Ba2RuNbO6 (P4/mmm), at 1.5 GPa
functional: r2SCAN
density of electronic states g(E) within roughly 0.2 eV on either side of the Fermi level: 0.113 states/eV per atom
spin polarization around the Fermi energy: -93.66 %
largest atomic spin magnetic moment: 0.602 Bohr magnetons

Mg₃Na₂Te₄ (P-43m)
functional: r2SCAN+rVV10
calculated energy gap: 2.71 eV

GeO₄Zr (Cmmm)
functional: mBJ
calculated Eg (direct): 2.762 eV

HT-CoLiO₂
functional: PBE+U
atomic volume: 8.3 Å^3/atom
expt.: volume 8.04 Å³/atom (298 K, diffraction)

Mo6GaAs (Pm-3)
functional: PET-OMAD-S (machine-learned potential)
remark: without LO-TO splitting
highest Γ-point phonon frequency: 280 1/cm

AlAs₂In₂N (Imm2)
functional: r2SCAN
atomic volume: 21.2 Å^3/atom

HgMgO₁₀ (C2/m)
functional: PBEsol
calculated density: 4.766 g/cm^3
mean nearest-neighbor separation: 1.656 Å
lattice parameter along the a axis: 7.310 Å
unit cell dimension b: 5.421 Å
lattice parameter c: 6.942 Å
conventional unit cell angle β: 102.9 °

As₂In₄NP (Cm), Cm order with 46% unlike pairs
functional: r2SCAN+D3(BJ)-ATM
density of electronic states g(E) within roughly 0.4 eV on either side of the Fermi level: 0.068 states/eV per atom

elpasolite F₆KRb₂Sc (Fm-3m)
functional: mBJ
calculated energy gap: 8.57 eV

GeS₂Se₂Si (C2), -0.5% uniaxial strain along [001]
functional: GW (G₀W₀@PBEsol)
calculated Eg (direct): 2.887 eV

Fe₂Ni (P-3m1), +2% biaxial strain in the (0001) plane
functional: PBE
lattice parameter along the a axis: 2.572 Å
lattice parameter c: 6.196 Å
calculated density: 7.971 g/cm^3
mean nearest-neighbor separation: 2.517 Å
shortest Ni nearest-neighbour distance: 2.517 Å
largest Ni–ligand distance in the first coordination shell: 2.572 Å

MnSSeZn (P3m1)
functional: PBE
atomic volume: 22.9 Å^3/atom

MoTi (Pm-3m), on the lattice of NbTi
functional: PET-OMAD-S (machine-learned potential)
polycrystalline longitudinal elastic wave velocity vl: 4.342 km/s
aggregate shear-wave velocity VS: 1.306 km/s
Debye temperature from elastic constants: 173.2 K

NaSbTe₂ (R-3m), +1.2% uniaxial strain along [0001]
functional: PBE+D3(BJ)
remark: doubtful
frequency of the lowest Γ-point optical mode (negative values denote imaginary frequencies): 86.39 1/cm

CoPtSi4 (R-3m)
functional: PET-OMat-S (machine-learned potential)
bulk modulus B: 152 GPa

AlHf₂Zr (Pmm2), -1.6% biaxial strain in the (010) plane
functional: PBE
atomic volume: 20.8 Å^3/atom

AlCsSeTe (Fmmm), +3% uniaxial strain along [010], other dimensions held
functional: SCAN
calculated energy gap: 2.64 eV

GeLi₈O₆ (P6₃cm), +1% uniaxial strain along [1-100], other dimensions held
functional: HSE06@PBE
calculated energy gap: 5.38 eV

CPTiW (R3m), +1.2% biaxial strain in the (10-10) plane
functional: PBEsol
ε⊥ (normal to the (10-10) plane): -0.828 %

Al₇Co₄Cu₃ (P3m1), -1.6% uniaxial strain along [11-20]
functional: EAM (force field)
remark: doubtful: it relaxed to a cell whose proportions differ from the given one's by over 8%
ΔE vs. the undeformed cell: 0.985 meV atom⁻¹
uniaxial stress (tension positive): -1.440 GPa

ErP₂ (P6/mmm)
functional: MACE-MPA-0 (machine-learned potential)
remark: without LO-TO splitting
highest Γ-point phonon frequency: 205 1/cm

Al₃BiO₆ (R3)
functional: LAK
calculated energy gap: 3.40 eV

quartz-type GaO₄P, +1.2% biaxial strain in the (0001) plane
functional: PBE
lattice parameter along the a axis: 5.070 Å
lattice parameter c: 11.19 Å
calculated density: 3.294 g/cm^3
mean nearest-neighbor separation: 1.596 Å
shortest P nearest-neighbour distance: 1.547 Å
largest P–ligand distance in the first coordination shell: 1.548 Å
expt.: unstrained GaO4P (trigonal, P3121): density 3.567 g/cm³; unstrained GaO4P (α-quartz structure, P3121): a = 4.874, c = 11.033 Å (173 K, diffraction)

AlGa₂InO₆ (R3)
functional: PBEsol
hole effective mass (harmonic mean over directions): 1.647 m₀